compound & space group & case & theory & remark & highest-frequency Γ mode without LO–TO splitting [1/cm] & observed \\
\hline
LaNaOS & P4/nmm & - & GGA-PBEsol & without LO-TO splitting & 477 & - \\
CaPbF$_6$ & Fm-3m & - & BLYP & without LO-TO splitting & 524 & - \\
CoNiZn$_2$ & P4/mmm & - & HSE03 & without LO-TO splitting & 279 & - \\
Sn$_2$PbSi & P3m1 & - & HSE & without LO-TO splitting & 413 & - \\
LiMgAgTe$_2$ & I-4m2 & - & PET-OMat-S (machine-learned potential) & without LO-TO splitting & 255 & - \\
HP3-SiS$_2$ & - & +0.8% biaxial strain in the (001) plane & GGA-PBEsol & without LO-TO splitting & 540 & unstrained SiS2 (bulk chain structure of edge-sharing tetrahedra, Ibam): highest zone-centre phonon = 630 cm⁻¹ (Raman) \\
Mg$_4$Bi$_2$O & I4/mmm & - & HSE & without LO-TO splitting & 365 & - \\
Cu$_2$ZrP$_2$ & P-3m1 & +3% uniaxial strain along [0001] & LDA & without LO-TO splitting & 355 & - \\
AgInI$_4$ & I-4 & - & GGA-PBEsol & without LO-TO splitting & 175 & - \\
MnTl12 & Im-3 & - & r²SCAN & without LO-TO splitting & 78 & - \\
AlMo$_4$ & I4/m & - & PET-MAD-S 1.6 (machine-learned potential) & without LO-TO splitting & 309 & - \\
ZrAuIn$_2$ & P4/mmm & - & HSE & without LO-TO splitting & 200 & - \\
RuPtGaGe & F-43m & - & GGA-PBEsol & without LO-TO splitting & 190 & - \\
Ca$_2$SnGeP$_4$ & I-4 & - & HSE & without LO-TO splitting & 390 & - \\
Mg$_2$AgInSe$_4$ & I-42m & at 4 GPa & GGA-PBEsol & without LO-TO splitting & 314 & - \\
CsRbLi2Zn2O4 & C222 & - & GGA-PBEsol & without LO-TO splitting & 544 & - \\
CuSnF6 & P-1 & - & r²SCAN & without LO-TO splitting & 612 & - \\
ilmenite-type NaNbO3 & R-3 & +2% biaxial strain in the (0001) plane & r²SCAN & without LO-TO splitting & 776 & - \\
Mg2Zn3S2Te3 & R3m & - & r²SCAN & without LO-TO splitting & 362 & - \\
Ti2V3Fe & R-3m & - & MACE-MPA-0 (machine-learned potential) & doubtful: it relaxed to a cell whose proportions differ from the given one's by over 8%; without LO-TO splitting & 212 & - \\
Ca$_5$VO$_6$ & C2/m & +2% uniaxial strain along [010] & HSE & not the ground state; without LO-TO splitting & 490 & - \\
TiCo7 & Fm-3m & on the lattice of TiRh7 & MACE-MPA-0 (machine-learned potential) & without LO-TO splitting & 148 & - \\
monoclinic LaScTa2O8 & C2, No. 5 & on the lattice of LaLuTa2O8 & GGA-PBEsol & without LO-TO splitting & 768 & - \\
scheelite-type SrMoO$_4$ & I4$_1$/a & - & LDA+U & without LO-TO splitting & 900 & highest zone-centre phonon = 888 cm⁻¹ (spontaneous Raman) \\
SnSi4C & Imm2 & at 4 GPa & r²SCAN & without LO-TO splitting & 576 & - \\
Ta$_4$Al$_3$ & P6/mmm & - & PET-MAD-S 1.6 (machine-learned potential) & without LO-TO splitting & 537 & - \\
Cs2SrCdCl6 & Fm-3m & -0.8% biaxial strain in the (110) plane & r²SCAN+D4 & without LO-TO splitting & 292 & - \\
Ba$_2$Zn$_4$Al$_2$SiGe & Amm2 & -2.25% uniaxial strain along [001], other dimensions held & PET-MAD-S 1.6 (machine-learned potential) & without LO-TO splitting & 355 & - \\
Sr$_2$BaIn & P4mm & - & r²SCAN & without LO-TO splitting & 101 & - \\
TaTi3C2N2 & P3m1 & - & PET-OMAD-S (machine-learned potential) & without LO-TO splitting & 663 & - \\
AuCu$_4$Pd & F-43m & - & r²SCAN & without LO-TO splitting & 356 & - \\
Mg$_3$CaO$_4$ & Pmmm & - & GGA-PBEsol & without LO-TO splitting & 585 & - \\